compound	symmetry	case	theory	remark	result	measured
NbMo2S3Se3	P3m1, no. 156	+0.5% uniaxial strain along [1-100]	r²SCAN+D3(BJ)	-	volume 19.6 Å³/atom	-
FeV2S6	C2/m	+1% uniaxial strain along [010]	r²SCAN+D3(BJ)	-	longest distance from V to its first shell of neighbours 2.499 Å; mean transverse strain -0.320 %	-
PbGe3Te4	R3m, no. 160	at 2 GPa	r²SCAN	-	volume 29.0 Å³/atom	-
La3In3Se2S4	P1, no. 1	on the lattice of Y3In3Se2S4	HSE	-	calculated smallest direct gap 1.401 eV	-
CdMn2Rh3	P4/mmm, no. 123	-	r²SCAN	-	density of states within about 0.2 eV of the Fermi level 0.874 states/eV per atom; spin polarisation near the Fermi level 57.76 %; largest spin moment on one atom 3.704 μB	-
Rb2In2PbSn	P4mm, no. 99	-	r²SCAN	-	formation energy -0.31 eV/atom	-
LiAlSe2	Fdd2, no. 43	-	PET-MAD-S 1.6 (machine-learned potential)	-	volume 23.2 Å³/atom	-
Hf3InP	Cmcm, no. 63	+2.4% uniaxial strain along [010]	GGA-PBEsol	-	density of states within about 0.2 eV of the Fermi level 0.712 states/eV per atom; energy relative to the unstrained cell 2.540 meV/atom; uniaxial stress, positive in tension 1.818 GPa	-
ordered Fr2KI0.5Cl2.5	P-3m1, no. 164	at 6 GPa	SCAN+rVV10	doubtful	electron effective mass 0.40 m_e	-
Sn2Ge13Si	P3m1	-	GGA-PBEsol	-	volume 24.1 Å³/atom	-
AgCuAlInS4	I-4, no. 82	-	GGA-PBEsol	-	calculated band gap 0.45 eV	-
MnCo3	P-6m2, no. 187	on the lattice of WCo3	HSE12s	-	density of states within about 0.2 eV of the Fermi level 0.299 states/eV per atom; spin polarisation near the Fermi level -30.59 %; largest spin moment on one atom 3.995 μB	unstrained Co0.75Mn0.25 (alloy, Fm-3m): ordered moment 0.6 μB (for Co, average moment)